We ran r2SCAN on intermetallic Ho4CoCd (space group F-43m, cubic) and found that its volume is 24 Å³/atom.
When intermetallic Ca2RhAg (space group P4/mmm, tetragonal) is calculated with r2SCAN, the volume is 22 Å³/atom.
We ran r2SCAN on rubidium lithium gallium oxide (Rb2Li3GaO4) (space group Ibam, orthorhombic) and found that its volume is 14 Å³/atom.
We ran r2SCAN on Ca2RhIrZn (space group Imm2) and found that its volume is 20 Å³/atom.
We ran r2SCAN on tin oxide (SnO2) (space group I4/m, tetragonal) and found that its volume is 15 Å³/atom. When SnO2 (P42/mnm) is measured, the volume is 11.92 Å³/atom (diffraction).
We ran r2SCAN+rVV10 on F5 Hg2 Si1 (space group Cm, monoclinic) and found that its volume is 17 Å³/atom.
We ran r2SCAN+rVV10 on As1 Se1 (space group Pmma, orthorhombic) and found that its volume is 29 Å³/atom. When As1 Se1 (P21/c) is measured, the volume is 26.63 Å³/atom (diffraction).
We ran r2SCAN on Ba2Pd3Al9 (space group C2/c) and found that its volume is 19 Å³/atom.
We ran r2SCAN+U on Tb2ZnMnO6 (space group P21/c) and found that its volume is 11 Å³/atom.
When SrAu2ZnGa2 (space group P-3m1) is calculated with r2SCAN, the volume is 21 Å³/atom.
When radium cerium sulfide (Ra2CeS4) (space group Pbam, orthorhombic) is calculated with r2SCAN+rVV10, the volume is 31 Å³/atom.
When barium magnesium technetium oxide (Ba3MgTc2O9) (space group P-3m1, trigonal) is calculated with r2SCAN, the volume is 13 Å³/atom.
When bismuth indium tin sulfide (BiIn4SnS8) (space group R3m, rhombohedral) is calculated with r2SCAN+rVV10, the volume is 25 Å³/atom.
When thallium thulium yttrium sulfide (Tl4TmY3S8) (space group R-3m, rhombohedral) is calculated with r2SCAN+rVV10, the volume is 26 Å³/atom.
When intermetallic Li4CaIn8 (space group I4/mmm, tetragonal) is calculated with r2SCAN, the volume is 22 Å³/atom.
When intermetallic Nb2MoSn (space group P4_2/mmc, tetragonal) is calculated with r2SCAN, the volume is 18 Å³/atom.
When palladium gallium telluride (Pd8GaTe2) (space group C2/m, monoclinic) is calculated with r2SCAN, the volume is 17 Å³/atom.
When calcium platinum oxide (CaPt2O6) (space group P-31m, trigonal) is calculated with r2SCAN, the volume is 13 Å³/atom.
When KNi(N2HS2)(CN)2 (space group P2_1/c, monoclinic) is calculated with r2SCAN+rVV10, the volume is 17 Å³/atom. Measurements on it find a volume of 18.15 Å³/atom (diffraction).
When intermetallic V4Fe5Zn (space group P4/mmm, tetragonal) is calculated with r2SCAN, the volume is 13 Å³/atom.
When intermetallic Cr2MnRu (space group P4mm, tetragonal) is calculated with r2SCAN, the volume is 13 Å³/atom.
When Tl2(SeH)I (space group P21/m) is calculated with r2SCAN+rVV10, the volume is 29 Å³/atom.
We ran r2SCAN on intermetallic Mg3Ru2PdSn3 (space group P-62m, hexagonal) and found that its volume is 18 Å³/atom.
When radium europium telluride (RaEuTe2) (space group R-3m, rhombohedral) is calculated with r2SCAN+rVV10, the volume is 40 Å³/atom.
We ran r2SCAN on intermetallic PdZn3 (space group I4/mmm, tetragonal) and found that its volume is 14 Å³/atom.
When scandium palladium tin oxide (Sc4PdSnO) (space group Cmcm, orthorhombic) is calculated with r2SCAN, the volume is 19 Å³/atom.
We ran r2SCAN on intermetallic ScMg4Rh5 (space group P4/mmm, tetragonal) and found that its volume is 15 Å³/atom.
We ran r2SCAN+rVV10 on F7 O3 Os2 (space group P2_1/c, monoclinic) and found that its volume is 13 Å³/atom. Measurements on it find a volume of 13.55 Å³/atom (133 K, diffraction).
We ran r2SCAN+rVV10 on SOCl2 (space group P21/c) and found that its volume is 23 Å³/atom.
We ran r2SCAN+rVV10 on Br2 H1 Pa1 (space group P6_3/mmc, hexagonal) and found that its volume is 23 Å³/atom.
When intermetallic NbRh5Ga4 (space group P4/mmm, tetragonal) is calculated with r2SCAN, the volume is 14 Å³/atom.
When intermetallic Ba2Ag4ZnGa3 (space group P-4m2, tetragonal) is calculated with r2SCAN, the volume is 23 Å³/atom.